Na2H2OS (Pm); DFT-LDA; volume: 12.9 Å³/atom
Nb3N5 (niobium nitride) (Cmcm); SevenNet-l3i5 (machine-learned potential); volume: 13.3 Å³/atom
Y2Ti2O5S2 (I4/mmm), at 8 GPa; PET-MAD-S 1.6+D3(BJ) (machine-learned potential); volume: 13.9 Å³/atom
Hf2S3Se (P3m1); PBE+D3(BJ); volume: 22.0 Å³/atom
ZnCd2F2Br4 (I4/mmm); DFT (PBEsol); volume: 29.1 Å³/atom
ordered Sn0.5Ge0.5O2 (Cmmm), +1.5% axial strain in the [100] direction; PET-MAD-S 1.6 (machine-learned potential); volume: 10.8 Å³/atom
SnPSe3 (P21/c); vdW-DF2; volume: 29.1 Å³/atom [measured: volume 25.25 Å³/atom (diffraction)]
ordered Ta0.5Nb0.5P (P3m1); PET-MAD-S 1.6 (machine-learned potential); volume: 19.4 Å³/atom